{"compound": "monoclinic Li(H2SeO3)(HSeO3)", "space_group": "Pc", "system": "single point on the r2SCAN geometry", "method": "r2SCAN with independent particles and HSE06's gap, where absorption reaches 1 per μm", "remark": "by direct transitions alone, 0.15 eV above the indirect gap", "calculated optical bandgap [eV]": 6.01, "observed": "optical gap 4.9 eV (single crystal, 298 K, approximate value, optical absorption edge)"}
{"compound": "perovskite NdGaO3", "method": "SCAN", "v_L [km/s]": 6.40, "transverse sound velocity [km/s]": 3.45, "θ_D [K]": 506, "observed": "Debye temperature 514.2 K (77 K, from elastic constants, ultrasonic elastic constants)"}
{"compound": "Na3Si17", "space_group": "Fd-3m", "method": "PBE+D3", "enthalpy of formation [eV/atom]": -0.02}
{"compound": "orthorhombic Pb4V2O4(Se2O5)(SeO3)4", "space_group": "Fdd2", "method": "r2SCAN0", "enthalpy of formation [eV/atom]": -1.32}
{"compound": "Pb4FeSb6S14", "space_group": "P21/c", "method": "r2SCAN0", "calculated E_gap [eV]": 2.76}
{"compound": "Ag2WO4", "space_group": "Pnn2", "method": "PET-OMAD, harmonic, on a structure that the potential relaxed and DFT didn't", "remark": "without LO-TO splitting", "ω_max(Γ) [cm-1]": 863, "observed": "Ag2WO4 (Fd-3m): highest zone-centre phonon 912 cm⁻¹ (powder, micro-Raman)"}
{"compound": "Zr2Ga", "space_group": "I4/mcm", "method": "rev-vdW-DF2", "atomic volume [Å³ per atom]": 20.1, "observed": "volume 20.39 Å³/atom (diffraction)"}
{"compound": "B2 TiCo", "space_group": "Pm-3m", "method": "revTPSS", "enthalpy of formation [eV/atom]": -0.41, "observed": "formation enthalpy -82.6 kJ/mol, or -0.428 eV/atom (298 K, direct synthesis calorimetry)"}
{"compound": "B2 ScPd", "method": "PBE+D3", "atomic volume [Å³ per atom]": 17.4, "observed": "volume 17.69 Å³/atom (diffraction)"}
{"compound": "orthorhombic SbSBr", "space_group": "Pnma", "method": "hybrid DFT (HSE06)", "calculated lowest direct bandgap [eV]": 2.58, "observed": "optical gap 2.22 eV (optical absorption)"}
{"compound": "monoclinic Sr2YNbO6 (strontium yttrium niobium oxide)", "space_group": "P2_1/c", "method": "r2SCAN+D4", "atomic volume [Å³ per atom]": 14.0, "observed": "volume 14.05 Å³/atom (293 K, diffraction)"}
{"compound": "α-quartz GeO2", "space_group": "P3_121", "method": "DFT (LDA)", "calculated E_gap [eV]": 3.49, "observed": "band gap 6.6 eV (hexagonal, quartz type)"}
{"compound": "rock-salt CaO", "space_group": "Fm-3m", "method": "DFT (PBEsol)", "elastic stiffness coefficient c33 [GPa]": 228, "elastic stiffness coefficient c44 [GPa]": 77.3, "elastic stiffness coefficient c66 [GPa]": 77.3, "observed": "C44 83 GPa"}
{"compound": "spinel Fe2GeO4", "method": "DFT (r2SCAN)", "atomic volume [Å³ per atom]": 10.6, "observed": "volume 10.63 Å³/atom (diffraction)"}
{"compound": "rhombohedral CdCl2 (cadmium chloride)", "space_group": "R-3m", "method": "PET-MAD, harmonic, on a structure that the potential relaxed and DFT didn't", "remark": "without LO-TO splitting", "ω_max(Γ) [cm-1]": 224}
{"compound": "chalcopyrite ZnGeP2", "space_group": "I-42d", "method": "HSE06+D3", "lattice parameter along the a axis [Å]": 5.406, "unit-cell parameter c [Å]": 10.609, "observed": "a = 5.465, c = 10.771 Å (chalcopyrite)"}